First-principles data

DFT-r2SCAN gives the Ir-Cd-Al compound Ir$_2$CdAl (space group No. 123) (on the lattice of Ir2ZnAl) a lowest optical phonon at the zone centre (negative if imaginary) of 128.4 cm⁻¹.
DD-r2SCANH gives the magnesium zinc oxide Mg$_2$Zn$_3$O$_5$ (space group No. 139) a calculated smallest direct gap of 5.504 eV. When Zn0.6Mg0.4O (alloy, wurtzite, P63mc) is measured, the optical gap is 4.35 eV (film, 298 K, approximate, excitonic absorption edge, barrier layers, optical transmittance).
PET-MAD-S 1.6 (machine-learned potential) predicts that AgCuCdSnSeS$_3$ (space group No. 1) (+1.5% biaxial strain in the (010) plane) (remark: without LO-TO splitting) has a highest zone-center phonon frequency of 300 cm-1.
rVV10 predicts that SbScSe$_2$Te (space group No. 8) has a formation energy of -0.87 eV/atom.
SevenNet-l3i5 (machine-learned potential) predicts that the Co-Rh-Ir compound CoRh$_2$Ir (space group No. 119) has a volume of 13.5 Å³/atom.
DFT-r2SCAN gives VIr3 (space group Pm-3m) a volume of 13.8 Å³/atom. In the lab, VIr3 (Pm-3m) shows a volume of 13.85 Å³/atom (diffraction).
DFT-r2SCAN gives the Ir-Ni compound IrNi$_5$ (space group No. 65) (-1.5% biaxial strain in the (010) plane) a longest distance from Ni to its first shell of neighbours of 2.554 Å and a strain normal to the (010) plane of 1.754 %.
DFT-r2SCAN predicts that Na$_3$HF$_2$ (space group No. 71) (+0.8% uniaxial strain along [001]) has a static dielectric constant of 5.7.
HSEsol predicts that Cu$_2$AlBSe$_4$ (space group No. 82) (-1.5% uniaxial strain along [001]) (remark: without LO-TO splitting) has a highest zone-center phonon frequency of 585 cm-1.
WC gives the silver calcium yttrium fluoride AgCaYF$_6$ (space group No. 143) a volume of 12.4 Å³/atom.
DFT-PBEsol predicts that the magnesium tungsten selenide MgWSe$_4$ (space group No. 13) has a density of states within about 0.4 eV of the Fermi level of 0.305 states/eV per atom, a shear modulus (Hill average) of 18.16 GPa, a Young's modulus (Hill average) of 49.23 GPa, a Poisson's ratio (Hill average) of 0.355, a longitudinal speed of sound in a polycrystal of 3.588 km/s and a transverse speed of sound in a polycrystal of 1.700 km/s.
DFT-r2SCAN gives the copper tin antimonide Cu$_2$SnSb$_2$ (space group No. 166) a calculated band gap of 0.00 eV.
PBEsol+SOC gives the Mn-Fe-Al compound Mn$_2$FeAl (space group No. 123) a net magnetic moment of 1.34 μB/atom.
MS-PBEl gives the magnesium chromium chloride MgCrCl$_6$ (space group No. 148) a density of states within about 0.2 eV of the Fermi level of 0.444 states/eV per atom, a spin polarisation near the Fermi level of 98.90 % and a largest spin moment on one atom of 2.433 μB.
DFT-r2SCAN gives IrAsTe (space group Pmn21) (-2% biaxial strain in the (100) plane) a lowest optical phonon at the zone centre (negative if imaginary) of 101.2 cm⁻¹.
r2SCAN+D3(BJ) predicts that Sn$_2$ZrS$_4$Se$_2$ (space group No. 156) has a lowest optical phonon at the zone centre (negative if imaginary) of 21.96 cm⁻¹.
DFT-PBEsol predicts that the cesium magnesium gold selenide CsMgAuSe$_2$ (space group No. 13) (remark: doubtful: it relaxed to a cell whose proportions differ from the given one's by over 8%) has a formation energy of -0.95 eV/atom.
LDA+SOC gives CaGaGeH (space group P3m1) a calculated smallest direct gap of 0.707 eV.
PET-OMat-S (machine-learned potential) gives the Au-Rh compound AuRh$_3$ (space group No. 187) a shear modulus (Hill average) of 62.63 GPa, a Young's modulus (Hill average) of 169.9 GPa, an elastic constant C11 of 322.2 GPa, an elastic constant C12 of 146.8 GPa, an elastic constant C13 of 134.2 GPa and an elastic constant C33 of 297.8 GPa.
DFT-PBEsol gives Rb2Cu2HfS4 (space group C222) a calculated band gap of 2.06 eV.
LMBJ predicts that the sodium lithium antimonide NaLi$_2$Sb (space group No. 38) has a mean electron effective mass of 0.30 m_e.
DFT-r2SCAN gives YCo2Ge2 (space group I4/mmm) (+1.5% biaxial strain in the (001) plane) a lowest optical phonon at the zone centre (negative if imaginary) of 139.3 cm⁻¹.
DFT-r2SCAN predicts that MgZnK2F6 (space group Fm-3m) has a density of 3.621 g/cm³, a mean distance to the nearest neighbour of 2.159 Å, a lattice constant a of 8.027 Å and a mean distance from the K site to its 12 nearest neighbours of 2.838 Å.
HSE06+D3(BJ) predicts that YAt$_3$ (space group No. 63) has a volume of 36.7 Å³/atom.
r2SCAN+D3(BJ) gives the lutetium niobium oxide LuNbO$_4$ (space group No. 12) (remark: doubtful: it includes the strain energy of another functional's geometry) a formation energy of -3.35 eV/atom.
DFT-r2SCAN gives Hg$_3$NI$_3$ (space group No. 6) a lowest optical phonon at the zone centre (negative if imaginary) of 14.91 cm⁻¹.
PET-MAD-S 1.6 (machine-learned potential) predicts that C2NbMo3 (space group P-3m1) has a shear modulus (Hill average) of 103.0 GPa, a Young's modulus (Hill average) of 271.4 GPa, an elastic constant C11 of 410.1 GPa, an elastic constant C12 of 158.9 GPa, an elastic constant C13 of 173.1 GPa and an elastic constant C33 of 398.8 GPa.
PET-MAD-S 1.6 (machine-learned potential) predicts that CdZnSSe (space group No. 115) has a volume of 23.9 Å³/atom.
DFT (LDA) predicts that the Ta-Nb-Rh compound Ta$_3$NbRh$_4$ (space group No. 139) has a lowest optical phonon at the zone centre (negative if imaginary) of 76.11 cm⁻¹.
DFT-PBEsol predicts that Ba2TiSnO6 (space group Fm-3m) has a lowest optical phonon at the zone centre (negative if imaginary) of 120.2 cm⁻¹.
DFT (LDA) gives the sodium strontium lanthanum telluride NaSr$_2$LaTe$_4$ (space group No. 10) a formation energy of -1.55 eV/atom.
PET-OMAD-S (machine-learned potential) predicts that the Nb-Cu-Ag compound NbCu$_2$Ag (space group No. 123) has a bulk modulus of 140 GPa.